Calculations on beta-Ta (P42/mnm, no. 136) with PBEsol yield a lattice constant a of 10.13 Å, a lattice constant c of 5.286 Å, a density of 16.63 g/cm³, a mean distance to the nearest neighbour of 2.705 Å and a shortest distance from Ta to another atom of 2.635 Å. Experiment gives it a = 10.194, c = 5.313 Å (tetragonal beta-uranium type, X-ray diffraction) and a density of 16.326 g/cm³ (β).
With LDA, we obtain for EuGe2 (P6/mmm, no. 191) ((0001) plane strained biaxially by +1%) a lattice constant a of 4.324 Å, a lattice constant c of 4.001 Å, a density of 7.619 g/cm³, a mean distance to the nearest neighbour of 2.731 Å, a shortest distance from Eu to its first shell of neighbours of 3.199 Å and a longest distance from Eu to its first shell of neighbours of 3.199 Å. When unstrained EuGe2 (hexagonal, EuGe2 type, P-3m1) is measured, the density is 6.67 g/cm³ (pycnometry).
With PBE, we obtain for Sr2CoGeSi2 (Fmmm, no. 69) a lattice constant a of 8.242 Å, a lattice constant b of 9.453 Å and a lattice constant c of 14.28 Å.
With PBE, we obtain for Fe2PtPdNi8 (P2/m, no. 10) ((001) plane strained biaxially by +3%) a lattice constant a of 5.304 Å, a lattice constant b of 3.712 Å, a lattice constant c of 7.964 Å, a density of 9.886 g/cm³, a mean distance to the nearest neighbour of 2.499 Å and a shortest distance from Ni to its first shell of neighbours of 2.473 Å.
With PBEsol, we obtain for TaVSe5 (I4mm, no. 107) a lattice constant a of 6.570 Å, a lattice constant c of 11.71 Å, a density of 4.117 g/cm³, a mean distance to the nearest neighbour of 2.331 Å, a shortest distance from Ta to its first shell of neighbours of 2.357 Å and a longest distance from Ta to its first shell of neighbours of 2.454 Å.
With r2SCAN, we obtain for TaNb3N4 (C2/m) a lattice constant a of 10.32 Å, a lattice constant b of 3.096 Å, a lattice constant c of 5.477 Å, a density of 9.915 g/cm³, a mean distance to the nearest neighbour of 2.153 Å and a β of the conventional cell of 99.33 °.
With PBEsol, we obtain for InCu7O4 (C2/m, no. 12) ((001) plane strained biaxially by +0.75%) a lattice constant a of 6.330 Å, a lattice constant b of 5.956 Å, a lattice constant c of 9.015 Å, a density of 6.206 g/cm³, a mean distance to the nearest neighbour of 1.877 Å and a shortest distance from Cu to its first shell of neighbours of 1.814 Å.
With PBE, we obtain for Sr2HfRuO6 (P4/mmm, no. 123) ((110) plane strained biaxially by -1.5%) a lattice constant a of 5.700 Å, a lattice constant c of 3.996 Å, a density of 7.047 g/cm³, a mean distance to the nearest neighbour of 2.153 Å, a shortest distance from Ru to its first shell of neighbours of 1.961 Å and a longest distance from Ru to its first shell of neighbours of 2.005 Å.
Calculations on hexagonal close-packed Ru (at a pressure of 7.5 GPa) with PBEsol yield a lattice constant a of 2.673 Å, a lattice constant c of 4.216 Å, a density of 12.87 g/cm³, a mean distance to the nearest neighbour of 2.613 Å, a shortest distance from Ru to its first shell of neighbours of 2.613 Å and a longest distance from Ru to its first shell of neighbours of 2.673 Å. As measured, Ru (P63/mmc) at ambient pressure has a = 2.704, c = 4.278 Å (powder, X-ray diffraction). As measured, Ru (hcp, P63/mmc) at ambient pressure has a density of 12.37 g/cm³.
Calculations on Y2PdCdSn4 (P4/mmm, no. 123) with PBEsol yield a lattice constant a of 4.556 Å, a lattice constant c of 8.646 Å, a density of 8.062 g/cm³ and a mean distance to the nearest neighbour of 3.105 Å.
Calculations on RuRh3Co2 (C2/m, no. 12) with PBEsol yield a lattice constant a of 4.539 Å, a lattice constant b of 7.833 Å, a lattice constant c of 4.478 Å, a density of 11.68 g/cm³, a mean distance to the nearest neighbour of 2.573 Å and a β of the conventional cell of 109.6 °.
With PBE, we obtain for La4AgHgCu2Sb8 (I-42m, no. 121) (uniaxial strain ε = -3% along [001]) a lattice constant a of 6.345 Å, a lattice constant c of 20.69 Å, a density of 7.837 g/cm³, a mean distance to the nearest neighbour of 3.030 Å, a shortest distance from Cu to its first shell of neighbours of 2.843 Å and a longest distance from Cu to its first shell of neighbours of 3.477 Å.
Calculations on Li3FeN2 (Ibam, no. 72) with PBEsol yield a lattice constant a of 4.753 Å, a lattice constant b of 9.399 Å, a lattice constant c of 4.612 Å, a density of 3.375 g/cm³, a mean distance to the nearest neighbour of 1.974 Å and a shortest distance from N to its first shell of neighbours of 1.888 Å. In experiments on it, a = 4.872, b = 9.677, c = 4.792 Å (powder, X-ray diffraction, on the paper's own axes).
Calculations on SnPb5Si2 (P3m1, no. 156) with PBE yield a lattice constant a of 4.657 Å, a lattice constant c of 15.50 Å, a density of 6.905 g/cm³, a mean distance to the nearest neighbour of 2.756 Å, a shortest distance from Pb to its first shell of neighbours of 2.809 Å and a longest distance from Pb to its first shell of neighbours of 3.082 Å.
Calculations on BeFeNi2 (P4/mmm, no. 123) with PBE yield a lattice constant a of 2.527 Å, a lattice constant c of 6.313 Å, a density of 7.507 g/cm³, a mean distance to the nearest neighbour of 2.322 Å, a shortest distance from Fe to its first shell of neighbours of 2.523 Å and a longest distance from Fe to its first shell of neighbours of 2.527 Å.
Calculations on SnGe2SiO8 (C2, no. 5) ((100) plane strained biaxially by -3%) with PBEsol yield a lattice constant a of 7.164 Å, a lattice constant b of 6.803 Å, a lattice constant c of 7.198 Å, a density of 3.977 g/cm³, a mean distance to the nearest neighbour of 1.719 Å and a shortest distance from Ge to its first shell of neighbours of 1.744 Å.
Calculations on Na2Nb3S6 (R32, no. 155) (uniaxial strain ε = +2% along [0001]) with PBEsol yield a lattice constant a of 5.772 Å, a lattice constant c of 44.04 Å, a density of 4.055 g/cm³, a mean distance to the nearest neighbour of 2.539 Å, a shortest distance from Nb to its first shell of neighbours of 2.465 Å and a longest distance from Nb to its first shell of neighbours of 2.477 Å.
Calculations on α-quartz SiO2 (P3121, no. 152) ((0001) plane strained biaxially by +1.5%) with PBE yield a lattice constant a of 5.098 Å, a lattice constant c of 5.500 Å, a density of 2.418 g/cm³, a mean distance to the nearest neighbour of 1.637 Å, a shortest distance from O to its first shell of neighbours of 1.637 Å and a longest distance from O to its first shell of neighbours of 1.639 Å. Measurements on unstrained SiO2 (quartz, P3121) find a = 4.9, c = 5.39 Å and a density of 2.66 g/cm³ (specific gravity).
Calculations on rhombohedral Sb (uniaxial strain ε = -1.2% along [0001]) with PBE yield a lattice constant a of 4.378 Å, a density of 6.459 g/cm³, a mean distance to the nearest neighbour of 2.947 Å, a shortest distance from Sb to its first shell of neighbours of 2.947 Å, a longest distance from Sb to its first shell of neighbours of 2.947 Å and a mean transverse strain of 0.226 %. As measured, unstrained Sb (antimony, A7 (arsenic type), R-3m) has a density of 6.7 g/cm³. As measured, unstrained Sb (grey, rhombohedral, R-3m) has a = 4.308 Å.
Calculations on CoNi3Al4 (P4/mmm) (+0.75% biaxial strain in the (001) plane) with PBEsol yield a lattice constant a of 4.069 Å, a lattice constant c of 5.646 Å, a density of 6.091 g/cm³, a mean distance to the nearest neighbour of 2.473 Å, a shortest distance from Co to its first shell of neighbours of 2.470 Å and a longest distance from Co to its first shell of neighbours of 2.470 Å.
Calculations on GaAl5P3As3 (P3m1, no. 156) with r2SCAN yield a lattice constant a of 3.939 Å, a lattice constant c of 19.30 Å, a density of 3.343 g/cm³ and a mean distance to the nearest neighbour of 2.395 Å.
With PBEsol, we obtain for Zn3Al2Ge3N8 (Cmm2, no. 35) ((001) plane strained biaxially by +1.5%) a lattice constant a of 6.463 Å, a lattice constant b of 6.466 Å, a lattice constant c of 8.726 Å, a density of 5.283 g/cm³, a mean distance to the nearest neighbour of 1.866 Å and a shortest distance from Al to its first shell of neighbours of 1.801 Å.
With PBE, we obtain for CoAg2Cu (R3m, no. 160) a lattice constant a of 2.756 Å, a lattice constant c of 27.00 Å, a density of 9.486 g/cm³, a mean distance to the nearest neighbour of 2.638 Å, a shortest distance from Cu to its first shell of neighbours of 2.520 Å and a longest distance from Cu to its first shell of neighbours of 2.767 Å.
With PBEsol, we obtain for RuNiSi4 (R-3m, no. 166) (at a pressure of 3 GPa) a lattice constant a of 3.836 Å, a lattice constant c of 19.30 Å, a density of 5.512 g/cm³, a mean distance to the nearest neighbour of 2.337 Å, a shortest distance from Ru to its first shell of neighbours of 2.393 Å and a longest distance from Ru to its first shell of neighbours of 2.433 Å.